First-principles data

Crystal	Symmetry	System	lab value	Functional	Result
Se (selenium)	Pm-3m	-	-	PBE+D3(BJ)	electronic density of states near the Fermi level (within about 0.2 eV) 0.480 states/eV per atom; mean carrier speed at the Fermi energy 16.32 10⁵ m/s
MoSe2Te2Ti	P-6m2	-1.6% isotropic strain within the (0001) plane	-	PBE+D3(BJ)	a 3.354 angstrom; unit-cell parameter c 13.44 angstrom; crystal density 7.064 g/cm³; mean NN distance 2.643 angstrom; minimum distance from Ti to its nearest neighbors 2.742 angstrom; distance from titanium to the furthest atom in its first coordination sphere 2.742 angstrom
delta-AuSn	P63/mmc	-	-	PBE+D3(BJ)	electronic density of states near the Fermi level (within about 0.2 eV) 0.324 states/eV per atom; mean carrier speed at the Fermi energy 11.39 10⁵ m/s
Al3C5Zr3	P6_3/mmc	-	a = 3.347, c = 27.642 Å (powder, X-ray diffraction), density 5.02 g/cm³ (ceramic)	DFT (PBEsol)	a 3.335 angstrom; unit-cell parameter c 27.47 angstrom; crystal density 5.205 g/cm³; mean NN distance 2.137 angstrom; minimum distance from C to its nearest neighbors 1.925 angstrom; distance from carbon to the furthest atom in its first coordination sphere 2.362 angstrom
Cd2O7Re2	Fd-3m	-	volume 12.13 Å³/atom (diffraction)	DFT (PBEsol)	volume per atom 12.3 Å3/atom
HfO8SiSn2	Cmm2	-	-	DFT (PBEsol)	conduction-band effective mass 0.31 m_0
NbSi2Y	Pmn2_1	-	-	DFT (PBE)	theoretical band gap 0.00 eV
Mo3S3Se5W	P3m1	+2.4% isotropic strain within the (0001) plane	-	PBE+D3(BJ)	perpendicular strain ε⊥ along the (0001) normal -0.875 %
MgHfTa2O8	P2	-	-	DFT (PBEsol)	avg. NN distance at the Hf site (6 neighbors) 2.080 angstrom
Mg2TiO4 (magnesium orthotitanate)	Fd-3m	using the Mg2SiO4 cell parameters	-	AM05	directionally averaged hole effective mass (harmonic mean) 1.843 m_0
AgCsF2	P4/mmm	-	-	revPBE	directionally averaged hole effective mass (harmonic mean) 1.804 m_0
CdO (cadmium oxide)	Fm-3m	-	volume 12.94 Å³/atom (diffraction)	MACE-MPA-0 (machine-learned potential)	volume per atom 13.6 Å3/atom
Co2IrRu	C2/m	[010] axis strained by +1.6%, remaining dimensions unchanged	-	PET-OMat-S (machine-learned potential)	E_strain 4.293 meV atom⁻¹; σ (uniaxial, tension positive) 6.595 GPa
Ag2NbO6Ta	R-3	-	-	WC	volume per atom 12.0 Å3/atom
SrRuO3 (SRO)	I4/mcm	+0.5% isotropic strain within the (001) plane	unstrained SrRuO3 (Pnma): ordered moment 1.4 μB (for Ru, neutron powder diffraction)	DFT (PBEsol)	electronic density of states near the Fermi level (within about 0.2 eV) 0.560 states/eV per atom; spin polarisation of the electronic states near the Fermi level -18.51 %; largest local magnetic moment (spin contribution) 0.837 μB; E_strain 0.604 meV atom⁻¹; ⟨σ∥⟩ (tension positive) 1.469 GPa
zinc-blende aluminum phosphide	F-43m	uniaxially strained by +0.8% along [110]	unstrained AlP (cubic, F-43m): density 2.4 g/cm³ (300 K)	DFT (PBEsol)	crystal density 2.346 g/cm³; mean NN distance 2.368 angstrom; minimum distance from Al to its nearest neighbors 2.368 angstrom; distance from aluminum to the furthest atom in its first coordination sphere 2.373 angstrom; mean lateral strain ε_lat -0.212 %